LDA gives ordered Sn0.2Si0.8 (space group #166) (lattice parameters set to GeSi4 values) a DOS within ~0.2 eV of EF of 0.079 states/eV per atom. HSE06 gives a freestanding sheet of MoSTe a computed direct band gap of 2.041 eV. PBEsol predicts that Fe7Pt8Ni intermetallic (space group #65) ((001)-plane biaxial strain: -1%) has a lattice parameter a of 10.64 Å, a b of 14.65 Å, a lattice constant c of 2.701 Å, a density ρ of 15.87 g/cm3, an average nearest-neighbour interatomic distance of 2.631 Å and a shortest Pt–neighbor distance in the first coordination shell of 2.627 Å. PBEsol gives Cu2ZnSnSSe3 (space group #8) a shortest Sn–neighbor distance in the first coordination shell of 2.479 Å and a maximum first-shell bond length around tin of 2.583 Å. revPBE+D3(BJ) gives B3 CaS a computed band-gap energy of 4.0 eV. As measured, CaS (Fm-3m) has a band gap of 4.4 eV (indirect). PET-OMat-S (machine-learned potential) predicts that Co2PCl (space group #115) has an elastic modulus C44 of 31.47 GPa, a polycrystalline Poisson's ratio ν (Hill average) of 0.334, an aggregate compressional wave velocity VP of 4.704 km s⁻¹, a polycrystalline transverse sound velocity of 2.348 km s⁻¹ and a Debye temperature (elastic) of 319.9 K. SevenNet-l3i5 (machine-learned potential) gives the iron platinum silicide FePt3Si4 (space group #146) (remark: without LO-TO splitting) an ω_max(Γ) of 344 cm-1. GFN1-xTB (tight binding) predicts that the indium gallium aluminum phosphide In2Ga5AlP8 (space group #156) (ε_[1-100] = +1%, uniaxial) has a V/N of 23 Å³ per atom. RPBE gives MgZnBr4 (space group Cmmm) (remark: without LO-TO splitting) an ω_max(Γ) of 302 cm-1. PBEsol gives defect chalcopyrite HgGa2Se4 (space group I-4) (+2% biaxial strain in the (001) plane) a computed band-gap energy of 0.9 eV. Experiment gives unstrained HgGa2Se4 (I-4) a band gap of 1.95 eV (single crystal, photoelectric measurements). PBEsol gives tetragonal BaTiO3 (space group P4mm) (+1.5% biaxial strain in the (100) plane) a lattice constant c of 4.097 Å, a density ρ of 6.000 g/cm3, an average nearest-neighbour interatomic distance of 2.085 Å, a shortest O–neighbor distance in the first coordination shell of 1.833 Å, a maximum first-shell bond length around oxygen of 2.015 Å and a perpendicular strain ε⊥ along the (100) normal of -0.986 %. In experiments on unstrained BaTiO3 (P4mm), the density is 6.017 g/cm³. In experiments on unstrained BaTiO3 (tetragonal perovskite (E2_1), P4mm), a = 4, c = 4.03 Å. PBEsol predicts that a sheet of VTaAs2Br2 (+0.5% biaxial strain in its plane) has a net magnetic moment μ of 0.2 Bohr magnetons per atom. r2SCAN predicts that a sheet of HfS2 (-1.5% biaxial strain in its plane) (remark: without LO-TO splitting) has an ω_max(Γ) of 339 cm-1. PET-OMat-S (machine-learned potential) predicts that TiNb2N3 (space group I4/mmm) (-1% uniaxial strain along [110]) has a ΔE vs. the undeformed cell of 1.808 meV/atom and a tension-positive uniaxial stress of -5.662 GPa. r2SCAN predicts that the zirconium vanadium nitride ZrV4N5 (space group #71) (lattice parameters set to ZrTi4N5 values) has a computed band-gap energy of 0.0 eV. PBEsol gives the lithium tantalum niobium oxide Li2TaNbO6 (space group #12) (ε_[100] = +1.2%, uniaxial) a lattice parameter a of 5.098 Å, a b of 9.553 Å, a lattice constant c of 10.10 Å, a density ρ of 5.310 g/cm3, an average nearest-neighbour interatomic distance of 1.978 Å and a shortest Nb–neighbor distance in the first coordination shell of 1.951 Å. r2SCAN gives Ba2NbSnO6 (space group P4/mmm) a DOS within ~0.2 eV of EF of 0.375 states/eV per atom. PBEsol predicts that the indium gallium aluminum nitride InGa2Al3N6 (space group #8) has a lattice parameter a of 5.549 Å, a b of 9.599 Å, a lattice constant c of 5.171 Å, a density ρ of 5.055 g/cm3, an average nearest-neighbour interatomic distance of 1.920 Å and a ∠(a, c) of the conventional cell of 90.05 deg. r2SCAN+rVV10 predicts that Ti3Mo5N8 (space group Pmm2) (+3% uniaxial strain along [001]) has a DOS within ~0.4 eV of EF of 0.322 states/eV per atom. PBEsol gives BaMnPAs (space group #139) ((110)-plane biaxial strain: +1.6%) a V/N of 23 Å³ per atom. PBE predicts that Fe (space group #225) ((110)-plane biaxial strain: +3%) has a V/N of 11 Å³ per atom. Experiment gives unstrained Fe (Fm-3m) a volume of 11.58 Å³/atom (diffraction). PBE+U predicts that the calcium nickel molybdenum oxide Ca4Ni6MoO16 (space group #42) has a formation enthalpy of -1.8 eV/atom. r2SCAN predicts that PtHgIn intermetallic (space group #156) ((0001)-plane biaxial strain: -1.2%) has a V/N of 22 Å³ per atom. MACE-MPA-0+D3(BJ) (machine-learned potential) predicts that the scandium aluminum oxide ScAlO3 (space group #161) has a bulk modulus K of 183 GPa. As measured, ScAlO3 (orthorhombic perovskite, Pnma) has a bulk modulus of 232 GPa (298 K).